We ran MACE-MPA-0 (machine-learned potential) on HfZrV2S8 [P1] and found that its compression modulus is 88 GPa.

When cuprous iodide (CuI) [P3m1] is calculated with PBE+D3(BJ), the lattice parameter a is 4.077 Å, the lattice constant c is 21.23 Å, the mass per unit volume is 6.208 g/cm^3, the average distance from each atom to its closest neighbor is 2.592 Å and the average interlayer spacing is 7.077 Å. In the lab, CuI (cubic, F-43m) shows a density of 5.62 g/cm³.

We ran PBE on the (110) surface plane of bcc elemental chromium (6.0 Å thick layer) (remark: doubtful) and found that its vacuum work function is 4.0 eV. Measurements on Cr (Im-3m) find a work function of 4.5 eV.

When the (11-20) surface plane of InBAs2 [R3m] (3.8 Å thick layer) is calculated with LDA, the calculated smallest valence-to-conduction band gap at the same k-point is 1.138 eV.

We ran PBE0@PBE on the (010) surface of HfZrO4 [Pc] (15.7 Å film) and found that its calculated smallest valence-to-conduction band gap at the same k-point is 6.363 eV.

We ran PBEsol on the (11-20) surface plane of Al5N2P2As [R3m] (7.1 Å thick layer) and found that its electron affinity χ is 4.0 eV.

When Li2BaMgAsPO8 [P3] is calculated with PBEsol, the lattice parameter a is 5.118 Å and the lattice constant c is 7.150 Å.

When a neutral Lu-site vacancy in Lu2CdS4 [Fd-3m] (28-atom supercell, referenced to the pure elements) is calculated with LDA, the energy of formation is 9.3 eV.

We ran MACE-MPA-0 (machine-learned potential) on ordered Si1.75Ge1.25N4 [P1] and found that its compression modulus is 189 GPa.

We ran revPBE on InGa3Al2As2Sb4 [Cm] (remark: doubtful: it includes the strain energy of another functional's geometry) and found that its formation energy from the elements is -0.2 eV/atom.

We ran PET-OMat-S (machine-learned potential) on Sn-site Sc in SnMoS2Se2 [P3m1] (site fraction 1/4) (remark: doubtful: it includes the strain energy of another functional's geometry) and found that its ΔE_sub is -3.8 eV.

When Al-site Ga in RuAl2 [P4/mmm] (site fraction 1/16) is calculated with PBEsol, the ΔE_sub is 0.2 eV.

We ran PW91 on the (001) surface plane of tetragonal γ-lithium metaaluminate (4.7 Å thick layer) and found that its ionization potential (IP) is 6.1 eV.

When Si-site P in ordered Ge0.75Si0.25 [R3m] (site fraction 1/7) is calculated with PBE (remark: doubtful: it includes the strain energy of another functional's geometry), the ΔE_sub is 0.4 eV.

We ran revPBE+D3(BJ) on a 2D slab of bismuth tellurium iodide (BiTeI) [P3m1] (1-layer) and found that its calculated energy band gap is 1.7 eV. Measurements on BiTeI (trigonal layered ambient-pressure phase, P3m1) find a band gap of 0.38 eV.

We ran PBEsol on a neutral W vacancy (6-fold site) in Hf2ZrW3N6 [P-6] (36-atom cell) and found that its density of electronic states g(E) within roughly 0.4 eV on either side of the Fermi level is 0.176 states/eV per atom.

We ran PET-OMAD-S+D3(BJ) (machine-learned potential) on the (110) surface of ScInN2 [P4/mmm] (9.1 Å film) and found that its specific surface energy is 1.6 J m-2.

We ran HSE06@PBE on the (0001) surface plane of alpha-quartz silicon(IV) oxide [P3_221] (7.3 Å thick layer) and found that its ionization potential (IP) is 9.9 eV. When SiO2 (amorphous) is measured, the ionisation energy is 9.4 eV.

We ran PBEsol on InSe [Pnnm] and found that its lattice parameter a is 4.456 Å, its lattice parameter b is 11.08 Å, its lattice constant c is 4.131 Å, its mass per unit volume is 6.309 g/cm^3, its average distance from each atom to its closest neighbor is 2.646 Å and its minimum interatomic distance is 2.646 Å. When InSe (phase not stated) is measured, the density is 5.55 g/cm³.

When the (11-20) surface plane of 3R-CuRhO2 (9.2 Å thick layer) is calculated with r2SCAN, the ionization potential (IP) is 4.7 eV.

We ran HSE06 on a 2D slab of BiSb3SeTe5 [Cm] (1-layer) and found that its ionization potential (IP) is 5.2 eV.

When the (001) surface plane of PtCu4 [Immm] (19.7 Å thick layer) is calculated with r2SCAN, the density of electronic states g(E) within roughly 0.2 eV on either side of the Fermi level is 0.371 states/eV per atom.

When Sr-site Ca (6-fold site) in Sr2PH [P3m1] (site fraction 1/18) is calculated with HSE06@PBE, the calculated maximum gap around the Fermi energy is 2.348 eV and the calculated energy of the lowest unoccupied state relative to the highest occupied state is 2.348 eV.

When the (10-11) surface of OsPt4 [R-3m] (7.1 Å film) is calculated with r2SCAN (remark: doubtful: it includes the strain energy of another functional's geometry), the specific surface energy is 2.1 J m-2.

We ran SevenNet-0 (machine-learned potential) on ZrSnGeSiO8 [Pm] and found that its Voigt–Reuss–Hill shear modulus is 99.08 GPa, its E_Hill is 257.2 GPa, its max. Γ phonon freq. (computed cell) is 836.6 1/cm, its Poisson's ratio (Voigt–Reuss–Hill average) is 0.298, its polycrystalline longitudinal sound velocity is 7.842 km/s and its speed of sound (shear waves, polycrystal) is 4.208 km/s.

When Pd-site Co in palladium ditelluride (PdTe2) [Pa-3] (site fraction 1/8) is calculated with BLYP+U, the calculated energy of the lowest unoccupied state relative to the highest occupied state is 0.000 eV.

We ran PBEsol on Pt-site Ag in orthorhombic platinum monosilicide (x_Ag = 12.5%) and found that its lattice parameter a is 5.618 Å, its lattice parameter b is 3.609 Å, its lattice constant c is 5.954 Å, its ⟨d⟩ from the doped site to its 10 NNs is 2.696 Å and its relative variation of the volume per atom is 1.328 %.

We ran PBEsol on the (100) surface plane of TiMoSi2 [Imm2] (7.7 Å thick layer) and found that its average distance from each atom to its closest neighbor is 2.514 Å, its z_max − z_min of the slab's atomic positions is 6.032 Å and its minimum interatomic distance is 2.448 Å.

We ran PET-MAD-S 1.6 (machine-learned potential) on the (100) surface plane of TiWO5 [Pmn2_1] (7.6 Å thick layer) and found that its specific surface energy is 0.5 J m-2.

When Ti2PdAu [Pmm2] is calculated with PBEsol, the density of electronic states g(E) within roughly 0.4 eV on either side of the Fermi level is 1.135 states/eV per atom.

When neutral antisite Sc on the Cd sublattice in CdSc2O4 [Fd-3m] (28-atom supercell, referenced to the pure elements) is calculated with r2SCAN, the energy of formation is -3.4 eV.

When Sn2Ge3S2Te3 [Cm] is calculated with PET-MAD-S 1.6 (machine-learned potential), the compression modulus is 29 GPa.